Calculated properties

Ag3AlCuTi (Amm2) was studied in DFT (PBEsol), where its volume per atom equals 15.3 A^3/atom.
MnReTa2 (Pmma) was studied in MACE-MPA-0 (machine-learned potential), where its compression modulus equals 309 GPa.
Within r2SCAN meta-GGA, O7Sb2Sr2 (Cmcm) is found to have a volume per atom of 14.0 A^3/atom.
The (100) surface plane of CuInTe2 (Pmn21) (d_slab = 8.8 Å) was studied in HISS+SOC, where its calculated band gap E_g equals 1.46 eV. In experiments on bulk CuInTe2 (I-42d), the band gap is 0.95 eV.